rhombohedral LiNbO$_{3}$ (space group R3c, #161) by SevenNet-l3i5+D3(BJ) (machine-learned potential) → formation energy from the elements -2.51 eV atom⁻¹ [experiment: formation enthalpy = -2.782 eV/atom (rhombohedral, powder, 298 K, oxide melt solution calorimetry with thermochemical cycle)]
luzonite-type In$_{3}$GaAs$_{4}$ (space group P$\bar{4}$3m, #215) by HSE06 → theoretical minimum vertical band gap 0.495 eV [experiment: In3GaAs4 (alloy, F-43m): band gap = 0.57 eV (13 K, photoluminescence)]
Ba$_{3}$In$_{2}$O$_{6}$ (space group I4/mmm, #139), -0.8% (100) biaxial strain by PBEsol → CBM effective mass 0.31 m₀
CdI2, sheet by PBEsol+D3 → average in-plane Young's modulus of the sheet 30.29 N/m
Hf$_{2}$SiN$_{4}$ (space group R3m, #160) by PBE0@PBE → theoretical band gap E$_{g}$ 1.65 eV
TiW (space group Cmmm), +2.4% uniaxial strain along [001] by PBE → d$_{max}$ from Ti to its first coordination shell 2.784 angstrom, average strain perpendicular to the loading direction -0.702 %
NiAg (space group R$\bar{3}$m, #166) by r²SCAN → volume per atom 13.9 Å^3/atom
TiSn2Se6 (space group C2/m) by PBE+D3(BJ) → volume per atom 23.9 Å^3/atom
kesterite Cu2ZnSnSe4 (space group I-4), at 0.5 GPa by PBE → volumetric strain -0.866 %
bcc Fe by PBE → elastic stiffness c12 148.5 GPa, elastic stiffness c44 97.63 GPa, largest atomic spin magnetic moment 2.201 μB [experiment: C12 = 136 GPa (single crystal, 300 K), C44 = 112 GPa (bcc, extrapolated to 0 K), ordered moment = 2.18 μB (for Fe, net of 3d and 4s parts, neutron diffraction)]
BiGaN$_{2}$ (space group P3m1, #156) by r2SCAN+rVV10 → volume per atom 15.8 Å^3/atom
ScGaO$_{3}$ (space group C2/m, #12) by MACE-MPA-0 (machine-learned potential) (remark: without LO-TO splitting) → highest Γ-point phonon frequency 670 cm^-1
tetradymite-type Sb$_{2}$SeTe$_{2}$, -0.8% (0001) biaxial strain by PBE+D3(BJ) → lattice parameter a 4.158 angstrom, c lattice constant 29.48 angstrom, density 6.519 g/cc, mean NN distance 2.981 angstrom, minimum distance from Te to its nearest neighbors 2.978 angstrom, d$_{max}$ from Te to its first coordination shell 2.978 angstrom [experiment: unstrained Sb2SeTe2 (rhombohedral tetradymite, R-3m): a = 4.178, c = 29.896 Å (300 K, hexagonal setting, powder XRD)]
Ta$_{2}$W$_{3}$Ge$_{2}$Si$_{8}$ (space group Fmm2, #42), +3% (001) biaxial strain by r²SCAN → lattice parameter a 4.747 angstrom, b lattice parameter 23.73 angstrom, c lattice constant 7.914 angstrom, density 9.563 g/cc, mean NN distance 2.616 angstrom, minimum distance from Ta to its nearest neighbors 2.654 angstrom
CaIrO$_{3}$ (space group Cmcm, #63), -0.8% (001) biaxial strain by PBEsol → density of states within about 0.2 eV of the Fermi energy 0.573 states/eV per atom, spin polarization near the Fermi level -9.07 %, largest atomic spin magnetic moment 0.224 μB, strain energy 1.674 meV atom⁻¹, avg. in-plane stress (+ = tension) -2.792 GPa
tetragonal BaTiO$_{3}$ (space group P4mm, #99), P = 8 GPa by rigid-ion Morse (force field) (remark: doubtful; without LO-TO splitting) → highest Γ-point phonon frequency 684 cm^-1 [experiment: BaTiO3 (tetragonal perovskite, P4mm) at ambient pressure: highest zone-centre phonon = 520 cm⁻¹ (powder, 300 K, Raman spectroscopy)]